Simulation summary

Crystal & Symmetry & System & Method & Remark & Average volume per atom [A^3/atom] & expt. \\
\hline
Al2 O6 Sc1 Y1 & R32, rhombohedral & - & MACE-MPA-0 (machine-learned potential) & - & 10.0 & - \\
Ba2STe & R-3m & +1.5% biaxial strain in the (0001) plane & PET-OMAD-S+D3(BJ) (machine-learned potential) & - & 35.5 & - \\
Al4 Ir2 Ni1 Rh1 & P4mm, tetragonal & +1.5% biaxial strain in the (001) plane & PBE & - & 13.4 & - \\
N3 Nb1 Ta1 Ti1 & I4mm, tetragonal & - & SevenNet-l3i5 (machine-learned potential) & - & 10.5 & - \\
C3 Ge1 Si8 & Cm, monoclinic & - & rev-vdW-DF2 & - & 16.2 & - \\
Al1 In2 Sb3 & Imm2, orthorhombic & - & PBEsol & - & 32.7 & - \\
As1 F1 Pb1 Sn1 & Amm2, orthorhombic & - & LDA & - & 22.4 & - \\
WMo3Te8 & Pm & - & PBE+D3(BJ) & - & 24.2 & - \\
cubic PbTiO3 & Pm-3m & - & SevenNet-0 (machine-learned potential) & - & 12.5 & PbTiO3 (P4mm): volume = 12.68 Å³/atom (298 K, diffraction) \\
calcite-type VBO3 & R-3c & -0.5% biaxial strain in the (0001) plane & MACE-MPA-0 (machine-learned potential) & - & 9.3 & unstrained VBO3 (R-3c): volume = 8.64 Å³/atom (diffraction) \\
Sn2CoZnS4 & P4/mmm & - & PET-OMat-S (machine-learned potential) & - & 24.6 & - \\
β-tin Si & I41/amd & - & PBE & - & 15.4 & Si (Fd-3m): volume = 20.02 Å³/atom (300 K, diffraction) \\
nickel dibromide & R-3m, rhombohedral & - & rev-vdW-DF2 & - & 23.2 & volume = 24.21 Å³/atom (diffraction) \\
ordered Ta$_{0.5}$Nb$_{1.5}$AsBi & Pmm2, orthorhombic & +3% uniaxial strain along [001] & WC & - & 20.4 & - \\
Bi1 K2 Nb1 O6 & P4/mmm, tetragonal & - & PBEsol & - & 13.6 & - \\
Al7 Zn1 & R-3m, rhombohedral & - & LDA & - & 15.5 & - \\
Sr3SnTi2O9 & Cmmm & - & MACE-MPA-0 (machine-learned potential) & - & 12.8 & - \\
In3 N7 Sc4 & R-3m, rhombohedral & R-3m order with 29% unlike pairs & PET-OMAD-S (machine-learned potential) & - & 11.7 & - \\
Ge2 Ni5 Pt1 Si4 & Pm, monoclinic & -1.5% biaxial strain in the (010) plane & MACE-MPA-0 (machine-learned potential) & - & 12.5 & - \\
pyrochlore yttrium zirconate & - & -2.4% biaxial strain in the (001) plane & PET-OMat-S+D3(BJ) (machine-learned potential) & - & 12.7 & - \\
calcium metavanadate & Fm-3m, cubic & - & SevenNet-0 (machine-learned potential) & - & 11.8 & - \\
Ni3 Pt1 & Fm-3m, cubic & - & revPBE & - & 12.5 & - \\
TaCoTi & P3m1 & - & PBE & - & 15.1 & - \\
Mg1 Pb1 S1 Se1 & P3m1, trigonal & - & WC & - & 30.1 & - \\
Al2 As4 B1 In1 & R3m, rhombohedral & - & PET-MAD-S 1.6 (machine-learned potential) & - & 21.9 & - \\
Al1 Nb1 O6 Pb2 & P4/mmm, tetragonal & - & MACE-MPA-0 (machine-learned potential) & - & 12.8 & - \\
Hf1 O2 S2 Sn1 & Cmmm, orthorhombic & at 16 GPa & PBEsol & - & 15.0 & - \\
Fe2CoMn & P4/mmm & - & PBEsol & doubtful & 10.3 & - \\
GeC & R-3m & - & PBE+D3(BJ) & - & 15.5 & - \\
ordered Cd$_{0.5}$Hg$_{0.5}$S$_{0.5}$Se$_{0.5}$ & P3m1, trigonal & - & r2SCAN & - & 27.5 & - \\
C1 Si11 & Cm, monoclinic & - & PET-OMat-S (machine-learned potential) & - & 18.5 & - \\
TaNbS5 & Pmm2 & - & PBEsol & doubtful: it relaxed to a cell whose proportions differ from the given one's by over 8% & 26.8 & - \\